N3 P1 Pb1 in Amm2
functional: MACE-MPA-0 (machine-learned potential)
mean atomic volume: 15 Å³ per atom

HfTaVTe6 in P3m1
functional: PBE+D3(BJ)
mean atomic volume: 26 Å³ per atom

Co2 F2 O5 Sr3 in I4/mmm
functional: PBE+U
mean atomic volume: 13 Å³ per atom

I1 Tl1 in Fm3̄m, (001) plane strained biaxially by +0.5%
functional: PET-OMat-S (machine-learned potential)
mean atomic volume: 46 Å³ per atom
measured: unstrained I1 Tl1 (Pm-3m): volume = 36.99 Å³/atom (diffraction)